Computed values

[MS2] cubic Ir3Ge in Pm-3m, No. 221: formation energy = 0.0 eV per atom
[DFT (PBEsol)] tetragonal Pb2Fe5Ge in I4/mmm, No. 139: formation energy = 0.5 eV per atom
[DFT (PBEsol)] trigonal Al2InN2As in P3m1, No. 156: calculated band gap = 0.0 eV
[HISS] trigonal Mo4V5 in P-3m1, No. 164: calculated band gap = 0.0 eV
[MACE-MPA-0 (machine-learned potential)] orthorhombic Mn2BaNP in Cmcm, No. 63, under an applied pressure of 5 GPa (remark: not the ground state): volume = 15 Å³ per atom
[DFT (PBEsol)] Cd4OS3 in Pmn21, -3% uniaxial strain along [100]: volume = 22 Å³ per atom
[r2SCAN meta-GGA] hexagonal Ga3PtMg3Ge2 in P-62m, No. 189: a-axis lattice constant = 6.755 Å, lattice parameter c = 4.000 Å, ρ_calc = 6.540 g/cc, average nearest-neighbor distance = 2.629 Å
[HSEsol] rhombohedral B7As3Sb4 in R3, No. 146: calculated direct band gap = 2.615 eV
[r2SCAN meta-GGA] monoclinic Zn2PtPd2O8 in C2/m, No. 12: median of the optical transition energies = 4.116 eV
[HSE06 hybrid DFT] cubic CoSrBa2Se6 in Fm-3m, No. 225: net magnetization = 0.2 Bohr magnetons per atom
[GAM] Ru4Ni5 in I4/mmm, on the lattice of Ru4Ir5: calculated band gap = 0.0 eV
[HSE06 hybrid DFT] monoclinic In4ScY3O12 in Pm, No. 6: calculated band gap = 4.3 eV
[rev-vdW-DF2] trigonal MoSnPtS6 in P3m1, No. 156: formation energy = -0.5 eV per atom
[r2SCAN meta-GGA] tetragonal Ni2PdLu3 in P4/mmm, No. 123: volume = 18 Å³ per atom
[DFT (PBEsol)] monoclinic Na3BrI2 in Cm, No. 8, atomic ordering with P1 symmetry: ρ_calc = 2.755 g/cc, average nearest-neighbor distance = 2.915 Å, a-axis lattice constant = 8.373 Å, b lattice parameter = 14.57 Å, lattice parameter c = 8.415 Å, interaxial angle β in the conventional cell = 108.9 °
[HSEsol] cubic Ca3GeO5 in P-43m, No. 215, biaxially strained by -1% in the (001) plane: calculated direct band gap = 4.050 eV
[r2SCAN meta-GGA] tetragonal uranium diantimonide in P4/nmm, No. 129, +1.5% axial strain along [110] at fixed cross-section: mean density of states in a window of roughly ±0.4 eV centred on EF = 0.822 states/eV per atom, largest local magnetic moment (spin contribution) = 2.110 Bohr magnetons; vs expt.: unstrained USb2 (P4/nmm): ordered moment = 1.9 μB (single crystal, for U, elastic neutron scattering)
[revTPSS] cubic Ag3Mn in Pm-3m, No. 221, with the lattice vectors of MnPt3: net magnetization = 1.1 Bohr magnetons per atom
[DFT (PBEsol)] rhombohedral MoV3Ti2 in R-3m, No. 166: frequency of the lowest Γ-point optical mode (negative values denote imaginary frequencies) = 152.6 cm⁻¹
[PBE0] tetragonal In2AgLiSe4 in I-4, No. 82, biaxially strained by +2% in the (100) plane: calculated direct band gap = 2.317 eV
[HSE06+D3(BJ)] triclinic C4H9NO2Se in P-1, No. 2, -0.5% uniaxial deformation along [010]: calculated direct band gap = 5.219 eV, harmonic average of the effective mass of holes over crystal directions = 2.556 m₀
[MACE-MPA-0 (machine-learned potential)] IrGa2O6 in Pnnm, +2% uniaxial strain along [100]: strain energy per atom = 0.534 meV atom⁻¹, uniaxial stress (tension positive) = 0.776 GPa
[DFT-LDA] NbFeIr2 in P4/mmm: formation energy = -0.5 eV per atom
[DFT-LDA] magnesium chloride, sheet, strained +0.5% along both in-plane axes: harmonic average of the effective mass of holes over crystal directions = 0.868 m₀, strain energy per atom = 0.111 meV atom⁻¹, average in-plane stress σ2D (+ tensile, − compressive) = 0.262 N/m